Computed values

| Formula | Space group | Case | Functional | Remark | Result | experimental value |
|---|---|---|---|---|---|---|
| cubic KTaO3 | - | point defect Cs_K, 1 in 8 | vdW-DF3-opt2 | - | calculated max. energy gap near E_F 2.109 eV; calculated energy separation between the highest filled and lowest empty states 2.109 eV | undoped KTaO3 (Pm-3m): band gap 3.5 eV (powder, diffuse reflectance) |
| D019 WIr3 | P63/mmc | (10-11) surface, 6.4 Å film | DFT (r2SCAN) | doubtful | near-Fermi-level density of states (DOS, window half-width ≈ 0.2 eV) 0.863 states/eV per atom | - |
| Si3GeO8 | P-4 | - | DFT (r2SCAN) | - | 50th-percentile optical transition energy 13.38 eV; mixing enthalpy with respect to I-42d SiO2 and I-42d GeO2 10.92 meV atom⁻¹ | - |
| VFe6Ir | P4/mmm | neutral Ir-on-Fe antisite (site 2 of 3), 32-atom cell | DFT (PBEsol) | doubtful | near-Fermi-level density of states (DOS, window half-width ≈ 0.4 eV) 0.882 states/eV per atom; spin polarization near the Fermi level -14.61 %; net μ_spin per cell 50.16 μ_B; max. atomic spin moment m_s 2.553 μ_B | - |
| NaP | P212121 | (001) surface, 10.0 Å film | DFT (r2SCAN) | - | ionisation energy 2.64 eV | - |
| Ag4TeO4S | P213 | point defect Pb_Ag (3-fold site), 1 in 16 | vdW-DF2 | - | calculated max. energy gap near E_F 0.971 eV; calculated energy separation between the highest filled and lowest empty states 0.000 eV | - |
| Cr3Si-type Mo3Si | - | point defect Mn_Si, 1 in 8 | DFT (PBEsol) | - | lattice constant a 4.865 angstrom; average bond length at the dopant site (12 nearest neighbors) 2.723 angstrom; volumetric strain based on volume per atom 0.214 % | - |
| InAlSeS | Cm | - | SevenNet-0 (machine-learned potential) | - | heat of formation -0.74 eV atom⁻¹ | - |
| KHSe3 | P-1 | (100)-oriented surface, 12.6 Å film | HISS | - | calculated electronic band gap 2.16 eV | - |
| Y6ZnSe5 | C2/m | (010)-oriented surface, 12.1 Å film | hybrid DFT (HSE06) | - | work function 2.59 eV | - |
| CsZnAs | P4/nmm | - | DFT (PBEsol) | - | volume 27.6 A^3/atom | - |
| CdHg3Zn2S6 | P3m1 | neutral point defect V_S (site 6 of 6), 36-atom cell, from the pure elements | SOGGA | doubtful: it includes the strain energy of another functional's geometry | defect formation energy 2.24 eV | - |
| Ca2AgIn5 | I4/mmm | neutral point defect V_Ca, 32-atom cell | DFT (PBEsol) | - | near-Fermi-level density of states (DOS, window half-width ≈ 0.4 eV) 0.483 states/eV per atom | - |
| KGdS2 | R-3m | - | PBEsol+SOC | - | max. atomic spin moment m_s 6.734 μ_B; magnitude of the largest atomic orbital magnetic moment 0.031 μ_B | - |
| NiCu3 | R-3m | (11-20)-oriented surface, 6.2 Å film | DFT (PBEsol) | - | near-Fermi-level density of states (DOS, window half-width ≈ 0.2 eV) 0.764 states/eV per atom | - |
| Cu2HgO4 | I41/amd | neutral point defect V_Hg, 28-atom cell | r2SCANh | - | calculated energy separation between the highest filled and lowest empty states 0.558 eV; net μ_spin per cell 2 μ_B; max. atomic spin moment m_s 0.425 μ_B | - |
| Ca2BiSbO6 | R-3 | point defect W_Sb, 1 in 4 | vdW-DF-cx | doubtful: it includes the strain energy of another functional's geometry | energy of substitution -2.78 eV | - |
| InAlS3 | C2/m | - | GW (G₀W₀@PBEsol) | - | calculated minimum direct band gap 2.832 eV | - |
| NdY3S6 | P21/m | (010) surface, 5.9 Å film | DFT (PBEsol) | - | mean NN distance 2.613 angstrom; vertical distance between the film's topmost and bottommost nuclei 6.296 angstrom; minimum distance between any two atoms 2.501 angstrom | - |
| gamma-VH2 | Fm-3m | neutral O interstitial, 24-atom cell | DFT (r2SCAN) | doubtful | near-Fermi-level density of states (DOS, window half-width ≈ 0.4 eV) 0.357 states/eV per atom; spin polarization near the Fermi level -0.92 %; net μ_spin per cell 5.523 μ_B | - |
| RuRh8 | - | (100) film, about 8 Å thick ({110} on the underlying cubic axes), with Ni for the outermost Rh | DFT (r2SCAN) | doubtful | work function 4.57 eV | - |
| Hf4ZrSTe9 | - | neutral point defect V_Hf (site 2 of 4) in a sheet, 30-atom cell | hybrid DFT (HSE06) | - | calculated energy separation between the highest filled and lowest empty states 0.000 eV | - |
| PtSe | P42/m | - | hybrid DFT (HSE06) | - | calculated max. energy gap near E_F 0.931 eV; calculated energy separation between the highest filled and lowest empty states 0.931 eV | - |
| ZrNbW4 | F-43m | neutral Nb-on-W antisite, 24-atom cell | DFT (PBEsol) | - | near-Fermi-level density of states (DOS, window half-width ≈ 0.4 eV) 0.553 states/eV per atom | - |
| Al2S2Te | C2/m | - | rev-vdW-DF2 | - | heat of formation -0.88 eV atom⁻¹ | - |
| Ra2YMoO6 | Fm-3m | - | PET-MAD-S 1.6 (machine-learned potential) | - | K_0 119 GPa | - |
| SrLa2ZrO6 | R3 | - | SevenNet-0 (machine-learned potential) | - | heat of formation -3.33 eV atom⁻¹ | - |
| Ruddlesden-Popper Ba2ZrO4 | I4/mmm | Sr substituting for Zr, 1 in 5 | MS-PBEl | doubtful: it includes the strain energy of another functional's geometry | energy of substitution 7.83 eV | - |
| ordered LaP0.8As0.2 | Immm | - | SevenNet-l3i5 (machine-learned potential) | - | G_Hill 36.79 GPa; aggregate Young's modulus Y (VRH) 94.37 GPa; Poisson's ratio from the Hill-averaged bulk and shear moduli 0.283; polycrystalline longitudinal elastic wave velocity v_l 4.789 km/s; isotropic aggregate V_S 2.636 km/s; Debye temperature Θ_D from the average sound velocity 288.0 K | - |
| NbZn3 | P-6m2 | - | DFT (PBEsol) | - | volume 15.1 A^3/atom | NbZn3 (Pm-3m): volume 15.22 Å³/atom (diffraction) |
| IrCoPtAl | P4mm | (110)-oriented surface, 7.8 Å film | HISS | doubtful: it includes the strain energy of another functional's geometry | surface energy γ 2.26 J/m² | - |
| CaCu3Sn4O12 | Im-3 | neutral point defect V_O, 40-atom cell | DFT (PBEsol) | doubtful: the moment doesn't fit the electron count, so bands are partly filled on this k-mesh | calculated energy separation between the highest filled and lowest empty states 0.000 eV | - |